GFN1-xTB (tight binding) gives O$_2$Ti [P6$_3$/mmc] (at 4 GPa) a calculated band gap of 3.3 eV. Experiment gives O2Ti (anatase, I41/amd) at ambient pressure a band gap of 3.2 eV.
SG4 predicts that Ca$_2$GeSnZn$_2$ [P$\bar{6}$m2] has a calculated band gap of 0.0 eV.
r2SCAN+rVV10 gives C$_{14}$H$_{14}$N$_4$O$_6$ [P$\bar{1}$] (+3% uniaxial strain parallel to [100]) a calculated band gap of 2.3 eV.
HSE predicts that RhRu$_5$ [C2/m] (biaxially strained by -1.2% in the (001) plane) has a calculated band gap of 0.0 eV.
r²SCAN gives AlCoPb [Pnma] a calculated band gap of 0.0 eV.
AM05+SOC gives Mo$_3$Se$_8$V [P$\bar{6}$m2] a calculated band gap of 0.0 eV.
GW (G0W0 from r2SCAN) predicts that O$_{12}$Sn$_3$SrTi$_4$ [Amm2] has a calculated band gap of 3.0 eV.
LAK gives Zn2Al3GaTe8 [C2] a calculated band gap of 1.9 eV.
GW (G0W0 from r2SCAN) gives Li2TaNbO6 [R3] a calculated band gap of 5.3 eV.
HSE12 predicts that Nb2As2P [Cm] has a calculated band gap of 0.0 eV.
HSE gives YLu2TaO7 [Cmcm] (+2.25% biaxial strain in the (001) plane) a calculated band gap of 5.0 eV.
rev-vdW-DF2 predicts that V2AgTe4 [P3m1] has a calculated band gap of 0.0 eV.
DFT-LDA predicts that As$_2$Ga$_4$NP [R3m] (at 5 GPa) has a calculated band gap of 0.0 eV.
HSE predicts that CdSn$_5$Te$_6$ [C2/m] (+1% uniaxial strain parallel to [010]) has a calculated band gap of 0.0 eV.
vdW-DF3-opt2 predicts that F$_5$NaPb$_2$ [I4/mmm] has a calculated band gap of 4.1 eV.
HSE gives Pt$_6$SiSr$_2$ [C2/m] a calculated band gap of 0.0 eV.
GW (G0W0 from PBE) predicts that Ba$_2$Cl$_2$PTl [P$\bar{6}$m2] has a calculated band gap of 1.4 eV.
HSEsol gives Ti3MoRu3Co [P4mm] a calculated band gap of 0.0 eV.
AM05 gives La3O4At [P4/mmm] a calculated band gap of 2.9 eV.
HSE predicts that Br$_2$F$_4$K$_2$Zr [I4/mmm] has a calculated band gap of 6.0 eV.
HSE gives Pb$_7$SnTe$_8$ [Fm$\bar{3}$m] a calculated band gap of 0.8 eV.
HSE gives chalcopyrite MgSiP2 [I-42d] a calculated band gap of 2.0 eV. When it is measured, the band gap is 2.34 eV (chalcopyrite, UV-vis-NIR transmittance).
SCAN predicts that Sc3GaAl2N6 [Cm] (+1.6% uniaxial strain along [001], other dimensions held) has a calculated band gap of 2.7 eV.
HSE predicts that Co$_2$Ti$_5$ [C2/c] (at 15 GPa) has a calculated band gap of 0.0 eV.
DFT-LDA gives Ba$_3$C$_4$Co [C2/m] a calculated band gap of 0.0 eV.
HSE gives CdS$_4$Sn$_3$ [R$\bar{3}$m] a calculated band gap of 0.3 eV.
HISS predicts that Ca2Ir4InGe3 [P-4m2] (-3.6% uniaxial strain along [001]) has a calculated band gap of 0.0 eV.
r²SCAN gives O$_7$Sc$_2$V$_2$ [C2/m] (ISPIN = 1) a calculated band gap of 0.0 eV.
r2SCAN+rVV10 gives C$_{22}$H$_{14}$N$_2$ [P2$_1$/c] a calculated band gap of 2.2 eV.
HISS predicts that Ta5WCr4 [P4/mmm] has a calculated band gap of 0.0 eV.
HSE predicts that NpSi3 [P4/mmm] has a calculated band gap of 0.0 eV.
rev-vdW-DF2 predicts that Al$_5$CoNbRu$_5$ [I$\bar{4}$m2] (at 3 GPa) has a calculated band gap of 0.0 eV.